Simulation summary

PET-OMAD-S+D3(BJ) (machine-learned potential) gives orthorhombic Al2NP (Pmc21) a B_0 of 132 GPa.
GGA-PBEsol predicts that the (110) cubic VIrCuGa surface (F-43m) (6.3 Å slab) has a mean density of states in a window of roughly ±0.2 eV centred on E_F of 0.937 states/eV per atom.
r²SCAN predicts that VPd3 (P63/mmc) has an enthalpy of formation of -0.3 eV/atom.
OFR2 predicts that the (100) monoclinic Ni7In3 surface (C2/m) (13.0 Å slab) has a mean density of states in a window of roughly ±0.2 eV centred on E_F of 1.087 states/eV per atom.
r²SCAN predicts that trigonal RbGaSbH (P3m1) has a length of lattice vector a of 4.396 Å and a lattice constant c of 6.299 Å.
LDA gives In4N2PAs (P1) a calculated bandgap energy of 0.0 eV.
LDA gives the (001) surface of Ag5In4 (P-1) (8.8 Å film) a mean density of states in a window of roughly ±0.2 eV centred on E_F of 0.422 states/eV per atom.
v2-sregTM gives the (110) tetragonal Ni3CuAl2 surface (P4/mmm) (8.2 Å slab) a mean density of states in a window of roughly ±0.2 eV centred on E_F of 0.513 states/eV per atom.
WC predicts that a neutral vacant In site (Va_{In}) (4-fold site) in orthorhombic RhIn2S4 (Imma) (28-site supercell) has a mean density of states in a window of roughly ±0.4 eV centred on E_F of 0.170 states/eV per atom.
PBEsol+DMFT gives a (100)-cut slab of FeIr2Pt (thickness of about 8 Å, with substitution of the outermost Fe by Mn) a largest long-lived d-shell local moment in the paramagnetic state of 3.867 Bohr magnetons and an instantaneous d-shell moment (maximum over sites) of 3.977 Bohr magnetons.
HSEsol predicts that a (100) film of Hf2IrCo2 (about 10 Å thick (on the ordered crystal's own axes)) has a mean density of states in a window of roughly ±0.2 eV centred on E_F of 0.447 states/eV per atom, a spin polarization P close to the Fermi level of 15.85 % and a maximum atom-resolved spin moment of 2.099 Bohr magnetons.
HSE gives the (10-10) hexagonal MgScAu2 surface (P63/mmc) (11.8 Å slab) a mean density of states in a window of roughly ±0.2 eV centred on E_F of 0.473 states/eV per atom.
r2SCAN+SOC gives Zr substituting for Sc in Sc2TiB6 (P-31m) (1 in 12) a mean density of states in a window of roughly ±0.4 eV centred on E_F of 0.247 states/eV per atom.
HSE predicts that the (11-20) trigonal RuNi3Cu2 surface (P3m1) (3.8 Å slab) has a magnetic moment per atom of 0.7 μB/atom.
EV93 predicts that a neutral vacant Si site (Va_{Si}) in tetragonal TiCuGeSi (P4/nmm) (32-site supercell) has a mean density of states in a window of roughly ±0.4 eV centred on E_F of 0.483 states/eV per atom.
BEEF-vdW gives tetragonal RhPtCu2 (P4/mmm) a mean density of states in a window of roughly ±0.4 eV centred on E_F of 1.358 states/eV per atom.
GGA-PBEsol gives a neutral vacant Fe site (Va_{Fe}) in tetragonal Sr3Fe2O4Cl2 (I4/mmm) (33-atom cell, chemical potentials of the pure elements) a formation energy of -0.4 eV.
SCAN gives tetragonal BaFe2As2 (I4/mmm) a mean density of states in a window of roughly ±0.4 eV centred on E_F of 0.751 states/eV per atom.
GGA-PBEsol predicts that monoclinic SrCaAuO2Cl (P2/m) has a calculated bandgap energy of 2.5 eV.
BEEF-vdW predicts that monoclinic ScIr2Co (C2/m) has an average volume per atom of 15 Å³/atom.
HSE predicts that In2Sn5 (Immm) (remark: doubtful: it includes the strain energy of another functional's geometry) has an enthalpy of formation of 0.1 eV/atom.
LDA predicts that monoclinic Mo2Ir3Pt3 (Pm) (remark: doubtful: it includes the strain energy of another functional's geometry) has an enthalpy of formation of -0.2 eV/atom.
HSEsol gives the (101) surface of Ti3Ru2 (P4/mmm) (9.0 Å film) a work function Φ of 3.8 eV.
r²SCAN gives Pt at the Cu position (Pt_{Cu}) (site 2 of 6) in tetragonal Cu15In4 (P4/mmm) (x_Pt = 6.67%) a mean density of states in a window of roughly ±0.4 eV centred on E_F of 0.288 states/eV per atom.
HSE predicts that the (100) tetragonal RbMgBi surface (P4/nmm) (7.4 Å slab) has an ionization energy of 3.7 eV.
GGA-PBEsol gives cubic BaCuSi (P213) a lowest optical-branch frequency at the BZ center (negative for an imaginary mode) of 63.72 1/cm.
MS-B86bl predicts that the (110) tetragonal ordered InAs0.5Sb0.5 surface (I-42d) (8.9 Å slab) has a calculated bandgap energy of 0.9 eV. Experiment gives InAs0.5Sb0.5 (alloy, zinc blende, F-43m) a band gap of 0.11 eV (film, 5 K, magneto-infrared transmission).
r²SCAN predicts that the (100) orthorhombic PbSn2Te3 surface (Immm) (4.5 Å slab) has a CBM depth below vacuum of 3.6 eV.
r²SCAN predicts that a neutral Si antisite on the Ge site (Si_{Ge}) (site 8 of 8) in monoclinic SnGe8Si3 (Pm) (24-atom cell, chemical potentials of the pure elements) has a formation energy of 0.0 eV.
HSE predicts that Li at the Mg position (Li_{Mg}) (site 2 of 2) in orthorhombic Mg2Cd4SeTe5 (Pmm2) (1 out of 4) (remark: doubtful: it includes the strain energy of another functional's geometry) has a substitution energy E_sub of 1.5 eV.
BEEF-vdW predicts that a neutral Ga antisite on the Al site (Ga_{Al}) in trigonal Ga3AlNP3 (P3m1) (32-atom cell, chemical potentials of the pure elements) (remark: doubtful: it includes the strain energy of another functional's geometry) has a formation energy of 0.5 eV.
r²SCAN gives the (001) scheelite-type SrCrO4 surface (6.1 Å slab) a calculated bandgap energy of 2.9 eV. Experimentally, bulk SrCrO4 (P21/c) has a band gap of 2.44 eV.